DFT-r2SCAN gives a two-dimensional crystal of HgPbSe2 (+1.5% in-plane biaxial strain) (remark: doubtful) an electron affinity (EA) of 5.9 eV.

DFT-PBEsol gives ZnTi4GeC2 [P-6m2] an electronic DOS in a window of about ±0.2 eV centered on the Fermi energy of 0.507 states/eV per atom.

PBE+D3(BJ) gives InS [P6_3/mmc] (remark: without LO-TO splitting) a highest-frequency Γ mode without LO–TO splitting of 288 cm⁻¹. Experiment gives InS (Pnnm) a highest zone-centre phonon of 317.6 cm⁻¹ (single crystal, 300 K, Raman scattering).

DFT-PBE gives Al3InZn2O8 [R-3m] (at 12 GPa) an electron effective mass m* of 0.31 m_e.